InGa2AlO6 in Cm, -0.8% biaxial strain in the (001) plane
functional: DFT (PBEsol)
calculated bandgap: 2.34 eV

AlBN2 in Amm2
functional: rev-vdW-DF2
calculated bandgap: 2.34 eV

SnSiO4 in P21
functional: DFT (PBE)
electron effective mass: 0.83 m_0

Ti3Ni3Al2 in Pm, -2% uniaxial strain along [001]
functional: MEAM (force field)
strain energy per atom: 3.687 meV atom⁻¹
σ_uniaxial (tensile > 0): -4.277 GPa

CsH2PO3Te in Cm
functional: DFT (PBEsol)
elastic Debye temperature θD: 215.2 K

manganese monotelluride in P63/mmc, +3% biaxial strain in the (11-20) plane, other dimensions held
functional: DFT (PBEsol)
calculated bandgap: 0.00 eV
experimental value: MnTe (P63/mmc): band gap 1.3 eV (roughly, an indirect gap, at liquid-helium temperature, on a bulk sample)

α-beryllium dichloride, +2% biaxial strain in the (100) plane
functional: rVV10
mean atomic volume: 22.1 Å³ per atom
experimental value: unstrained BeCl2 (Ibam): volume 22.58 Å³/atom (diffraction)

MgCd3Zn2S6 in P3m1
functional: DFT (LDA)
electron effective mass: 0.15 m_0

Ta4S3Se5 in Pm
functional: PBE+D3(BJ)
remark: doubtful
near-Fermi-level density of states (DOS, window half-width ≈ 0.4 eV): 0.622 states/eV per atom

VSeTe, sheet, +3% uniaxial strain along a shortest lattice vector
functional: DFT (PBEsol)
remark: doubtful: the gap is so narrow that the bands may be inverted
electron effective mass: 0.46 m_0

RuNbO4 in Cmmm, +2.4% uniaxial strain along [010]
functional: MACE-MPA-0 (machine-learned potential)
mean atomic volume: 11.8 Å³ per atom

titanium(IV) oxide in P42/mnm, on the lattice of ZrO2
functional: AM05
calculated lowest direct band-gap energy E_dir: 1.599 eV
experimental value: unstrained TiO2 (anatase, I41/amd): smallest direct gap 3.5 eV

rock-salt sodium iodide
functional: DFT (r2SCAN)
mh* (harmonic average over directions): 0.829 m_0

alpha-trisilicon tetranitride, +2.4% biaxial strain in the (0001) plane, other dimensions held
functional: vdW-DF-cx
mh* (harmonic average over directions): 1.299 m_0

SrSnO2S in P4/mmm, at 3 GPa
functional: TPSS
remark: doubtful
near-Fermi-level density of states (DOS, window half-width ≈ 0.2 eV): 0.028 states/eV per atom

lanthanum diantimonide in Cmcm, +1% biaxial strain in the (001) plane
functional: DFT (PBEsol)
mean atomic volume: 28.7 Å³ per atom

Ti3W3Al2C4 in P3m1
functional: revPBE
remark: doubtful: it includes the strain energy of another functional's geometry
formation enthalpy: -0.43 eV per atom

Ga4TeSe2S in P3m1, -4.5% biaxial strain in the (0001) plane
functional: PBE+D3(BJ)
mean atomic volume: 23.5 Å³ per atom

W2MoSi6 in C222, +6.75% shear strain between [100] and [001]
functional: DFT (PBE)
calculated bandgap: 0.00 eV

In2GaAlSb4 in Cm
functional: PET-MAD-S 1.6+D3(BJ) (machine-learned potential)
elastic Debye temperature θD: 220.9 K

Cs2LiGaBr6 in P4/mmm
functional: SevenNet-l3i5 (machine-learned potential)
formation enthalpy: -1.40 eV per atom

HfMoPb2S4 in P-6m2, +1.5% uniaxial strain along [1-100]
functional: rev-vdW-DF2
lattice parameter a: 3.417 angstrom
c-axis lattice parameter: 18.11 angstrom
ρ: 7.479 g/cm3
mean NN distance: 2.567 angstrom
shortest bond length from Hf to its first coordination sphere: 2.533 angstrom
maximum first-shell Hf–neighbour separation r_max: 2.541 angstrom

CoPt in Pm-3m
functional: DFT (PBE)
mean atomic volume: 13.7 Å³ per atom
experimental value: CoPt (P4/mmm): volume 13.34 Å³/atom (diffraction)

lithium indium ditelluride in P3m1, +0.75% biaxial strain in the (0001) plane
functional: DFT (PBEsol)
lattice parameter a: 4.541 angstrom
c-axis lattice parameter: 7.232 angstrom
ρ: 4.846 g/cm3
mean NN distance: 2.721 angstrom
shortest bond length from Te to its first coordination sphere: 2.651 angstrom
maximum first-shell Te–neighbour separation r_max: 2.908 angstrom
experimental value: unstrained LiInTe2 (tetragonal, I-42d): density 4.87 g/cm³